[GGA-PBEsol] SrLuO₄ (Cm, #8): V/N = 13.9 Å³/atom
[r²SCAN] ZnCP₂ (R3̄m, #166): V/N = 18.4 Å³/atom
[SCAN+rVV10] RhPt₃ (Pmmm, #47): V/N = 14.4 Å³/atom
[GGA-PBEsol] TaNbMo3 (I4mm): V/N = 16.1 Å³/atom
[optB88-vdW] LaRh₂NiB (P4/mmm, #123): V/N = 15.1 Å³/atom
[r²SCAN+SOC] Ti₅Si (Cmmm, #65): V/N = 16.1 Å³/atom
[mBEEF] La₄S₂TeSeH₄ (C2/m, #12), +0.8% biaxial strain in the (001) plane: V/N = 20.0 Å³/atom
[PET-MAD-S 1.6 (machine-learned potential)] AuLaO₂ (P6₃/mmc, #194): V/N = 16.1 Å³/atom
[GGA-PBEsol] Ba₃Ca₃Bi₂SbH₃ (R32, #155): V/N = 27.9 Å³/atom
[r²SCAN] Cs₂Hg₃Ti₂S₈ (P1̄, #2): V/N = 29.0 Å³/atom
[r²SCAN-L] MgAlB4 (P6/mmm), 2 + 2 superlattice: V/N = 8.9 Å³/atom
[MACE-MPA-0 (machine-learned potential)] tetragonal bismuth oxybromide (remark: doubtful: it relaxed to a cell whose proportions differ from the given one's by over 8%): V/N = 23.9 Å³/atom; vs experimental value: volume = 20.64 Å³/atom (diffraction)
[r²SCAN] HfPdGe (Pnma, #62): V/N = 16.7 Å³/atom
[HSE06] CuTl3As2Se2 (P-4m2): V/N = 28.1 Å³/atom
[r²SCAN] MoRu₃Al₂ (P4/mmm, #123): V/N = 13.8 Å³/atom
[MS-PBEl] YScCS (R3m): V/N = 17.4 Å³/atom